According to SevenNet-0 (machine-learned potential), c-BP (shear strain of +1.5% between the [110] and [001] directions) (remark: without LO-TO splitting) has a highest optical phonon frequency at Γ of 579 cm^-1. Experimentally, unstrained BP (zinc blende, F-43m) has a highest zone-centre phonon of 794 cm⁻¹ (300 K, Raman scattering).